PET-OMAD-S (machine-learned potential) gives CdZn2Se3 [P3m1] a Hill-averaged shear modulus GH of 22.40 GPa, a Hill-averaged Young's modulus of 59.43 GPa, an elastic tensor component C11 of 90.44 GPa, an elastic tensor component C12 of 40.07 GPa, an elastic tensor component C13 of 37.00 GPa and an elastic tensor component C33 of 105.5 GPa. GFN1-xTB (tight binding) gives Ge3Sn [#156] (+1.2% strain applied along the [0001] axis) a strain-induced change in total energy of 1.164 meV per atom and a stress along the uniaxial loading direction (positive for tension) of 1.192 GPa. DFT-LDA gives Hf2Se3Te3Zr [#156] an average DOS within approximately ±0.2 eV of the Fermi level of 0.254 states/eV per atom. DFT (PBEsol) gives CdS4Zn3 [#38] an orientationally averaged effective hole mass (harmonic average) of 0.358 mₑ. PET-OMat-S (machine-learned potential) predicts that Cl3Cs2I3Si [#160] has a volume per atom of 41.0 Å^3/atom. r2SCAN meta-GGA gives C40 Ge2Ta (-4.5% biaxial strain in (10-10), no Poisson relaxation) an average DOS within approximately ±0.2 eV of the Fermi level of 0.316 states/eV per atom, a strain-induced change in total energy of 104.5 meV per atom and a mean in-plane normal stress in the tension-positive convention of -25.68 GPa. PET-OMat-S (machine-learned potential) predicts that CrMo2N3 [#36] (remark: without LO-TO splitting) has a highest Γ-point phonon frequency of 624 cm^-1. PET-OMat-S (machine-learned potential) predicts that RhRu2Ag [P3m1] has a lowest zone-center optical phonon frequency (negative if imaginary) of 64.40 cm^-1. r2SCAN meta-GGA predicts that HgPbSe2 [#123] (at the lattice parameters of HgPbS2) has a calculated bandgap of 0.00 eV. PBE+D3 gives Na6CdI8 [Fm-3m] a formation energy from the elements of -1.51 eV atom⁻¹. HSE03 predicts that O4SiZr [#65] has a calculated smallest direct gap of 2.799 eV. SCAN predicts that ReSSe [#164] (remark: doubtful: it includes the strain energy of another functional's geometry) has a formation energy from the elements of -0.13 eV atom⁻¹. r2SCAN meta-GGA predicts that α-WB [I41/amd] (-1% uniaxial strain along [110]) has a volume per atom of 10.3 Å^3/atom. In experiments on unstrained WB (I41/amd), the volume is 10.27 Å³/atom (diffraction). PET-MAD-S 1.6 (machine-learned potential) gives TiNbSi4 [F222] a bulk modulus of 147 GPa. DFT (PBE) predicts that Ge5SiN8 [I-4] (+3% biaxial strain in the (001) plane) has an a of 7.037 Å, a c of 6.559 Å, a ρ of 5.146 g/cm³, an average nearest-neighbour interatomic distance of 1.832 Å, a minimum first-shell coordination distance d_min of Si of 1.776 Å and a largest Si–ligand distance in the first coordination shell of 1.776 Å. DFT (PBEsol) gives 2H-GaP ((0001) biaxial strain, ε = +0.75%) a volume per atom of 20.3 Å^3/atom. In experiments on unstrained GaP (F-43m), the volume is 20.24 Å³/atom (diffraction). GW (G₀W₀@PBEsol) gives 2H-SiC [P63mc] a calculated bandgap of 3.14 eV. Experimentally, SiC (P63mc) has a band gap of 3.3 eV (2H, 298 K, indirect, approximate). PBE+D3(BJ) gives S3TeTiW [#156] a net spin moment of 0.07 μ_B/atom. DFT (PBE) gives AgCuAs2S2 [Pmn21] (-2% biaxial strain in the (010) plane) a calculated bandgap of 0.00 eV. DFT-LDA predicts that MoS2Se2W [#156] (-1% strain applied along the [11-20] axis) (remark: doubtful) has a conduction-band effective mass of 0.50 mₑ. MACE-MPA-0 (machine-learned potential) predicts that AlGaSe3 [#8] has a Hill-averaged shear modulus GH of 19.52 GPa, a Hill-averaged Young's modulus of 51.93 GPa, a VRH Poisson's ratio of 0.331, a polycrystalline P-wave velocity of 4.011 km s⁻¹, a transverse acoustic velocity vT in polycrystalline form of 2.018 km s⁻¹ and a θD from elastic constants of 236.5 K. DFT (PBE) predicts that Pd2Si [P-62m] (at 2.5 GPa) has a volume per atom of 14.3 Å^3/atom. Experiment gives Pd2Si (P-62m) at ambient pressure a volume of 13.94 Å³/atom (diffraction). DFT (PBE) predicts that CdCu3S3Se [#38] has a ρ of 4.910 g/cm³, an average nearest-neighbour interatomic distance of 2.326 Å, an a of 3.814 Å, a lattice parameter b of 7.732 Å, a c of 10.97 Å and an average nearest-neighbor distance at the 4-coordinate Cu site of 2.316 Å. DFT (PBEsol) gives Na6OS5 [#143] ([1-100] axis strained by +2%, remaining dimensions unchanged) an average nearest-neighbour interatomic distance of 2.273 Å, a minimum first-shell coordination distance d_min of O of 1.718 Å and a largest O–ligand distance in the first coordination shell of 1.718 Å. rev-vdW-DF2 gives GaN [#187] an elastic tensor component C33 of 26.33 GPa and an elastic tensor component C44 of 15.37 GPa. DFT (PBE) predicts that AlAs2Ga2P [#44] (remark: doubtful) has a total (electronic + ionic) dielectric constant of 13.8. HSEsol predicts that rutile O2Sn ((110) biaxial strain, ε = -2%) has a calculated bandgap of 3.19 eV. Experiment gives unstrained O2Sn (P42/mnm) a band gap of 3.6 eV (300 K, optical). DFT (PBE) predicts that Hg2Si2Sr [#44] (+2.4% biaxial strain in (001), no Poisson relaxation) has an average DOS within approximately ±0.2 eV of the Fermi level of 0.340 states/eV per atom, a strain-induced change in total energy of 8.423 meV per atom and a mean in-plane normal stress in the tension-positive convention of 2.221 GPa. DFT (PBE) predicts that Na2S4WZr [#187] ((11-20) biaxial strain, ε = +0.5%) has a calculated bandgap of 0.00 eV. EAM (force field) predicts that AgAu2Co [#12] (+1.6% strain applied along the [100] axis) has a volume per atom of 15.5 Å^3/atom. PET-OMat-S (machine-learned potential) gives IrPtSi2 [#31] ((001) biaxial strain, ε = -2%) a strain-induced change in total energy of 14.23 meV per atom and a mean in-plane normal stress in the tension-positive convention of -7.770 GPa. r2SCAN meta-GGA gives L11 PdPt [R-3m] an average DOS within approximately ±0.2 eV of the Fermi level of 1.773 states/eV per atom and an average vF of 3.506 10⁵ m/s.